DFT results

At the DFT (r2SCAN) level, ZnIn2GeO6 (space group R3) shows a volume per atom of 11 A^3/atom.
According to DFT-PBEsol, K3RhSn (space group P4/nmm) has a volume per atom of 44 A^3/atom.
According to DFT (r2SCAN), MgPd6SnB (space group P42/mmc) has a volume per atom of 15 A^3/atom.
According to DFT (r2SCAN), LiIrO3 (space group R3c) has a volume per atom of 10 A^3/atom.
According to DFT (r2SCAN), CaGa2 (space group P63/mmc) has a volume per atom of 21 A^3/atom.
According to r2SCAN+D4, CuNbOCl4 (space group C2) has a volume per atom of 20 A^3/atom.
According to DFT (r2SCAN), WAl12 (space group Im-3) has a volume per atom of 16 A^3/atom.
At the r2SCAN+rVV10 level, La6ZnIn (space group P4/mmm) shows a volume per atom of 31 A^3/atom.
According to DFT (r2SCAN), SrCa3Pt (space group Amm2) has a volume per atom of 39 A^3/atom.
At the DFT (r2SCAN) level, SrCaGa2Si2 (space group P-6m2) shows a volume per atom of 23 A^3/atom.
At the DFT-PBEsol level, ScZr2Ge (space group Cmcm) shows a volume per atom of 21 A^3/atom.
As measured, Rb2W3O9(TeO3) (P31c) has a volume of 15.46 Å³/atom (diffraction). According to DFT (r2SCAN), Rb2W3O9(TeO3) (space group P31c) has a volume per atom of 16 A^3/atom.
In the lab, Ba3(AsO4)2 (R-3m) shows a volume of 15.63 Å³/atom (diffraction). According to DFT (r2SCAN), Ba3(AsO4)2 (space group R-3m) has a volume per atom of 16 A^3/atom.
When CsNb(PO4)2 (C2/m) is measured, the volume is 16.70 Å³/atom (diffraction). At the DFT (r2SCAN) level, CsNb(PO4)2 (space group C2/m) shows a volume per atom of 17 A^3/atom.
At the DFT-PBEsol level, Li2RhH3 (space group Immm) shows a volume per atom of 8 A^3/atom.
Experimentally, CdS (F-43m) has a volume of 24.81 Å³/atom (diffraction). According to hybrid DFT (HSE06), NaCl-type CdS has a volume per atom of 20 A^3/atom.
At the r2SCAN+rVV10 level, Na3Pb2Cl7 (space group C2/m) shows a volume per atom of 24 A^3/atom.
At the DFT (r2SCAN) level, CaHF (space group P4/nmm) shows a volume per atom of 13 A^3/atom.
According to DFT (r2SCAN), ZnMo3S4 (space group P1) has a volume per atom of 18 A^3/atom.
At the DFT (r2SCAN) level, KBaNbO4 (space group Cm) shows a volume per atom of 16 A^3/atom.
At the r2SCAN+rVV10 level, Na2CuAs (space group Cmcm) shows a volume per atom of 20 A^3/atom.
At the DFT (r2SCAN) level, Hg4Tl2In (space group R-3m) shows a volume per atom of 28 A^3/atom.
Experiment gives HgV2O6 (Pbca) a volume of 11.69 Å³/atom (293 K, diffraction). According to r2SCAN+rVV10, HgV2O6 (space group C2/m) has a volume per atom of 12 A^3/atom.
At the r2SCAN+rVV10 level, RePTe (space group Pmn21) shows a volume per atom of 19 A^3/atom.
At the DFT (r2SCAN) level, Sn2SbTe (space group R-3m) shows a volume per atom of 30 A^3/atom.
According to DFT-PBE, ordered LaIn0.25Al0.75 (space group Amm2) has a volume per atom of 28 A^3/atom.
At the r2SCAN+rVV10 level, NiTeO4 (space group Cmmm) shows a volume per atom of 11 A^3/atom.
According to r2SCAN+rVV10, CsPb3LaTe5 (space group R3m) has a volume per atom of 38 A^3/atom.
At the DFT (r2SCAN) level, BaSbS3 (space group P21/c) shows a volume per atom of 31 A^3/atom.
At the r2SCAN+rVV10 level, SrAl2I8 (space group P2/c) shows a volume per atom of 42 A^3/atom.
At the DFT (r2SCAN) level, La3NpO8 (space group C2/c) shows a volume per atom of 15 A^3/atom.
In experiments on ScIr2 (Fd-3m), the volume is 16.53 Å³/atom (diffraction). At the DFT (r2SCAN) level, ScIr2 (space group I-42d) shows a volume per atom of 17 A^3/atom.